Computed values

- Janus SnSSe in P3m1: r²SCAN theoretical band gap Eg 1.04 eV [measured: SnSSe (alloy, P-3m1): band gap = 1.59 eV (nanostructure, diffuse reflectance)]
- In4Ga2TeSe5 in Cm, 2D slab, 2 layers thick: PBE+D4 theoretical band gap Eg 0.94 eV
- LaY3Al4O12 in Im-3m: HSE06@PBE theoretical band gap Eg 4.83 eV
- InP (110) surface, 12.5 Å thick film: PBEsol theoretical band gap Eg 1.08 eV [measured: bulk InP (zincblende, F-43m): band gap = 1.34 eV (300 K, direct)]